DFT results

SnGe7 (Pmm2, #25), (001) plane strained biaxially by -1.6%
functional: GFN1-xTB (tight binding)
cell volume per atom: 25 Å^3/atom

MgCdS2 (I-42d, #122)
functional: optB88-vdW
cell volume per atom: 25 Å^3/atom

SrV2P4O14 (P-1, #2), uniaxial strain ε = -1.5% along [010]
functional: PET-OMat-S+D3(BJ) (machine-learned potential)
cell volume per atom: 12 Å^3/atom

Pb3S2Se (I4/mmm, #139), (001) plane strained biaxially by +0.5%
functional: PET-OMat-S (machine-learned potential)
cell volume per atom: 28 Å^3/atom

Ti2V2Mn2FeCo (P4mm), -2% uniaxial strain along [001]
functional: PBEsol
cell volume per atom: 12 Å^3/atom

Cr2O3 (R-3c), +1% biaxial strain in the (10-10) plane
functional: rigid-ion Morse (force field)
cell volume per atom: 10 Å^3/atom
expt.: unstrained Cr2O3 (R-3c): volume = 9.64 Å³/atom (diffraction)

Rb2Ge2Br3I3 (Cm, #8)
functional: PBEsol
cell volume per atom: 37 Å^3/atom

B2 nickel monoaluminide (Pm-3m, #221)
functional: PBEsol
cell volume per atom: 12 Å^3/atom
expt.: volume = 11.96 Å³/atom (diffraction)

elpasolite cesium sodium lanthanum chloride
functional: PET-MAD-S 1.6 (machine-learned potential)
cell volume per atom: 33 Å^3/atom

wurtzite lithium bromide
functional: PBE+D3
cell volume per atom: 24 Å^3/atom
expt.: LiBr (Fm-3m): volume = 20.81 Å³/atom (diffraction)

KFe2As2 (I4/mmm, #139)
functional: MACE-MPA-0 (machine-learned potential)
cell volume per atom: 20 Å^3/atom

AuSbTe2 (R-3m, #166)
functional: MACE-MPA-0 (machine-learned potential)
cell volume per atom: 28 Å^3/atom